{"compound": "Ba4NaB3N6", "space_group": "Im-3m", "system": "barium-site yttrium (Y_Ba), 1 in every 16 substituted", "method": "r2SCAN+D3(BJ)", "theoretical widest gap near the Fermi level [eV]": 2.635, "theoretical gap between filled and empty levels [eV]": 0.000}
{"compound": "BiGaPt2Zr2", "space_group": "I-42d", "system": "gallium-site silicon (Si_Ga), 1 in every 4 substituted", "method": "optB88-vdW", "theoretical widest gap near the Fermi level [eV]": 0.914, "theoretical gap between filled and empty levels [eV]": 0.000}
{"compound": "Bi4Sb2SeTe8", "system": "Cd substituting for Sb in a sheet, 1 in 4", "method": "DFT (LDA)", "theoretical widest gap near the Fermi level [eV]": 0.669, "theoretical gap between filled and empty levels [eV]": 0.000}
{"compound": "Sc2LuYO6", "space_group": "R3", "method": "DFT-PBEsol", "theoretical widest gap near the Fermi level [eV]": 4.514, "theoretical gap between filled and empty levels [eV]": 4.514}
{"compound": "ZrSn2S6", "space_group": "P-31m", "system": "As substituting for S, 1 in 18", "method": "HISS", "theoretical widest gap near the Fermi level [eV]": 1.294, "theoretical gap between filled and empty levels [eV]": 1.294, "net spin moment of the cell [μB]": 1, "largest spin moment on one atom [μB]": 0.497}
{"compound": "LuH2O2Cl", "space_group": "P21/m", "system": "neutral lutetium vacancy (V_Lu), 24-atom simulation cell", "method": "r2SCAN+D3(BJ)-ATM", "theoretical widest gap near the Fermi level [eV]": 4.087, "theoretical gap between filled and empty levels [eV]": 0.492}
{"compound": "Zn3Hg5Te8", "space_group": "P1", "system": "tellurium-site arsenic (As_Te) (site 2 of 8), 1 in every 16 substituted", "method": "hybrid DFT (HSE06)", "theoretical widest gap near the Fermi level [eV]": 0.448, "theoretical gap between filled and empty levels [eV]": 0.000}
{"compound": "Mo3S5Se", "space_group": "P3m1", "system": "neutral sulfur-on-selenium antisite defect (S_Se), 36-atom simulation cell", "method": "rVV10", "theoretical widest gap near the Fermi level [eV]": 0.592, "theoretical gap between filled and empty levels [eV]": 0.592}
{"compound": "Bi2CaO6", "space_group": "P-31m", "method": "MS-B86bl", "theoretical widest gap near the Fermi level [eV]": 1.508, "theoretical gap between filled and empty levels [eV]": 1.508}
{"compound": "Ni2CoNaO6", "space_group": "C2/m", "method": "DFT-PBEsol", "theoretical widest gap near the Fermi level [eV]": 0.735, "theoretical gap between filled and empty levels [eV]": 0.735}
{"compound": "Ga2Si2O7", "space_group": "C2/m", "method": "DFT (LDA)", "theoretical widest gap near the Fermi level [eV]": 3.747, "theoretical gap between filled and empty levels [eV]": 3.747}
{"compound": "InGa7P6As2", "space_group": "Cm", "system": "neutral P-on-As antisite (site 2 of 2), 32-atom cell", "method": "hybrid DFT (HSE06)", "theoretical widest gap near the Fermi level [eV]": 2.009, "theoretical gap between filled and empty levels [eV]": 2.009}
{"compound": "Cd2Ba2As3", "space_group": "C2/m", "system": "neutral arsenic vacancy (V_As) (8-fold site), 42-atom simulation cell", "method": "hybrid DFT (HSE06)", "theoretical widest gap near the Fermi level [eV]": 0.566, "theoretical gap between filled and empty levels [eV]": 0.000}
{"compound": "InScFr2Cl6", "space_group": "Fm-3m", "method": "DFT (r2SCAN)", "theoretical widest gap near the Fermi level [eV]": 2.886, "theoretical gap between filled and empty levels [eV]": 2.886}
{"compound": "HgCd2BeTe4", "space_group": "Pmm2", "system": "neutral mercury-on-tellurium antisite defect (Hg_Te) (next to 2 Cd and 2 Hg), 32-atom simulation cell", "method": "DD-RSH-CAM", "theoretical widest gap near the Fermi level [eV]": 1.171, "theoretical gap between filled and empty levels [eV]": 1.171}
{"compound": "α-PbO2-type titanium(IV) oxide", "system": "titanium-site cobalt (Co_Ti), 25% Co doping", "measured": "TiO2 (Pbcn): band gap = 3.18 eV (powder, nanostructure, valence-loss EELS and UV-VIS diffuse reflectance)", "method": "WC", "theoretical widest gap near the Fermi level [eV]": 0.205, "theoretical gap between filled and empty levels [eV]": 0.000}